DFT results

With AM05, we obtain for zinc-blende GaP (space group F-43m) a volume per atom of 20.1 Å3/atom. As measured, GaP (F-43m) has a volume of 20.24 Å³/atom (diffraction).
Calculations on LiZnGe (space group P6_3mc, hexagonal) with PBEsol yield a B0 of 58 GPa.
With PBE+D3(BJ), we obtain for 6H-SiC (ε_[0001] = -1.5%, uniaxial) an electron band mass of 0.44 m_e. When unstrained SiC (6H, P63mc) is measured, the electron mass is 0.61 m_e.
Calculations on Ga2AlN3 (space group I-4m2, tetragonal) (under biaxial strain of +1% in the (001) plane, other dimensions fixed) with PBEsol yield a ⟨dNN⟩ of 1.934 Å, a min. Al–1NN distance of 1.911 Å and a largest Al–ligand distance in the first coordination shell of 1.911 Å.
Calculations on WMoC (space group R3m, rhombohedral) with r2SCAN yield a volume per atom of 12.4 Å3/atom.
Calculations on Hg2ZnTe3 (space group I-4m2, tetragonal) with PBEsol yield a C44 of 23.48 GPa, a ν_VRH of 0.336, a polycrystalline P-wave velocity of 3.018 km s⁻¹, a polycrystalline shear wave velocity of 1.502 km s⁻¹ and a Debye temperature ΘD from the average sound velocity of 157.5 K.
Calculations on cubic SrF2 with PBEsol (remark: without LO-TO splitting) yield a highest phonon wavenumber at q = 0 (without LO–TO splitting) of 284 cm^-1. In experiments on SrF2 (Fm-3m), the highest zone-centre phonon is 383 cm⁻¹ (fluorite, 300 K).
Calculations on wurtzite InN (space group P6_3mc, hexagonal) with PBEsol on HSE06 bands with spin–orbit coupling yield a mean mobility of electrons over crystal directions at 300 K of 4976 cm² V⁻¹ s⁻¹, a basal-plane electron mobility at 300 K of 5240 cm² V⁻¹ s⁻¹, an electron mobility parallel to c at 300 K of 4446 cm² V⁻¹ s⁻¹, a hole mobility μh at 300 K (averaged over directions) of 51.09 cm² V⁻¹ s⁻¹, a mobility of holes parallel to the basal plane at T = 300 K of 56.30 cm² V⁻¹ s⁻¹ and a hole mobility parallel to c at T = 300 K of 40.68 cm² V⁻¹ s⁻¹. Measurements on it find an electron mobility of 3200 cm²/(V s) (wurtzite, 298 K, low doping), an electron mobility of 3100 cm²/(V s) (300 K) and a hole mobility of 30 cm²/(V s) (wurtzite, 300 K).
With GW (G0W0@LDA), we obtain for rhombohedral BaTiO3 (space group R3m) a computed minimum direct band gap of 4.295 eV. Experiment gives BaTiO3 (tetragonal, P4mm) a smallest direct gap of 3.05 eV (single crystal, 298 K, from k^2 extrapolation, optical absorption edge).
With PBEsol, we obtain for D022 TaAl3 (space group I4/mmm) (remark: without LO-TO splitting) a highest phonon wavenumber at q = 0 (without LO–TO splitting) of 360 cm^-1.
With AM05, we obtain for CaPd2P2 (space group Fmmm, orthorhombic) a volume per atom of 16.3 Å3/atom.
Calculations on CaZn2As2 (space group P-3m1, trigonal) with PBE yield an electron band mass of 0.18 m_e.